Computed values

Cr2SbO6 (P42/mnm) by r2SCAN+U -> volume 10 Å^3/atom
SrMn4Al8 (I4/mmm) by r²SCAN -> formation enthalpy -0.3 eV/atom
tetragonal Co2ZnAl4 (I4/mmm, no. 139) by r²SCAN -> highest magnetic moment on any atom 0.69 μ_B, magnetic polarization J 0.00 T, modulus of the electron spin polarization P(EF) 0.0 %, energy of the lowest non-ferromagnetic order relative to the ferromagnetic state -8 meV per magnetic atom
Cu2Al3AsSe4 (I-4m2) by PBEsol -> formation enthalpy -0.6 eV/atom
cubic AgPbO3 (Im-3, no. 204) by r²SCAN -> volume 14 Å^3/atom
rhombohedral WTeSe (R3m, no. 160) by rev-vdW-DF2 -> volume 23 Å^3/atom
hexagonal Y5Bi3 (P6_3/mcm, no. 193) by r²SCAN -> mass density 7.63 g/cm³, energy of cohesion 4.29 eV/atom, DOS at EF 0.59 per eV per atom
Sc2Ta2Os2Pt (I4/mmm) by phonons alone in PBEsol, at 300 K -> electron λ_mfp(300 K) 13.3 nm
trigonal iron difluoride (P-3m1, no. 164) by r2SCAN+rVV10 -> volume 12 Å^3/atom; vs measured: FeF2 (P42/mnm): volume 12.17 Å³/atom (diffraction)
hexagonal BaCuP (P6_3/mmc, no. 194) by r²SCAN -> formation enthalpy -0.9 eV/atom
orthorhombic phosphorus(III) chloride (Pnma, no. 62) by r2SCAN+rVV10 -> mass density 2.09 g/cm³, E_hull (compound itself excluded from the hull) -95 meV atom⁻¹, energy of cohesion 2.74 eV/atom
trigonal Sc2Zr3Co13 (P3m1, no. 156) by LDA -> formation enthalpy -0.3 eV/atom
orthorhombic plumbous oxide (Ibam, no. 72) by r2SCAN+rVV10 -> mass density 9.58 g/cm³, E_hull (compound itself excluded from the hull) 9 meV atom⁻¹, energy of cohesion 4.24 eV/atom; vs measured: PbO (phase not stated): density 9.6 g/cm³; PbO (red, P4/nmm): cohesive energy 3.4214 eV per atom (0 K)
double perovskite barium zinc tungstate by r²SCAN -> volume 13 Å^3/atom; vs measured: volume 13.37 Å³/atom (diffraction)
tetragonal Bi2CrO6 (I-42m, no. 121) by r2SCAN+rVV10 -> volume 15 Å^3/atom
trigonal YCo5 (P-3m1, no. 164) by r²SCAN -> formation enthalpy 0.0 eV/atom
rhombohedral EuIF (R-3m, no. 166) by r2SCAN+rVV10 (remark: the magnetic order is undecided) -> highest magnetic moment on any atom 6.72 μ_B, magnetic polarization J 0.96 T, energy of the lowest non-ferromagnetic order relative to the ferromagnetic state 0.0 meV per magnetic atom
trigonal Rb2MoF6 (P-3m1, no. 164) by r2SCAN+U (remark: the magnetic order is undecided) -> net spin moment 0.2 μB per atom
tetragonal Ba2VWO6 (P4/mmm, no. 123) by r2SCAN+U -> highest magnetic moment on any atom 1.48 μ_B, magnetic polarization J 0.00 T, energy of the lowest non-ferromagnetic order relative to the ferromagnetic state -121 meV per magnetic atom
CaBe2N2 (I4/mcm) by r2SCAN+rVV10 -> calculated Eg 2.0 eV
monoclinic MoO(OH) (P2_1, no. 4) by HSE06 -> volume 9 Å^3/atom
rhombohedral MoI3Cl6 (R-3, no. 148) by r2SCAN+U+rVV10 -> net spin moment 0.0 μB per atom
rhombohedral ZnPtF6 (R-3, no. 148) by PBE -> net spin moment 0.0 μB per atom
L10 NiZn, (201) facet, ISPIN = 1 by r²SCAN -> surface energy γ 1.9 J m-2
tetragonal CuZnO2 (P-4m2, no. 115) by r²SCAN -> volume 11 Å^3/atom
LiPbBr3 (Pnma), gap: HSE06, wavelength: 589, thickness: 500 by HSE06 (with PBE's spin-orbit coupling added) -> calculated offset of the smallest direct gap above the band gap in the presence of spin-orbit interaction 0.03 eV
GaCrVO4 (Imma) by r2SCAN+U -> highest magnetic moment on any atom 2.40 μ_B, magnetic polarization J 0.00 T, energy of the lowest non-ferromagnetic order relative to the ferromagnetic state -163 meV per magnetic atom
monoclinic Sr2InIrO6 (P2_1/c, no. 14) by r²SCAN -> mass density 7.31 g/cm³, E_hull (compound itself excluded from the hull) 5 meV atom⁻¹, energy of cohesion 5.08 eV/atom
MgZn2N2 (P-3m1) by r²SCAN -> mass density 5.60 g/cm³, energy of cohesion 3.17 eV/atom
Ca4OCl6 (P63mc) by r2SCAN+rVV10 -> volume 22 Å^3/atom
orthorhombic barium zinc fluoride (Cmc2_1, no. 36) by HSE06 -> net spin moment 0.0 μB per atom
tetragonal vanadyl arsenate (P4/n, no. 85), element: Li by r2SCAN+U -> mean potential for lithium intercalation 3.60 V, Li insertion capacity 126 mAh/g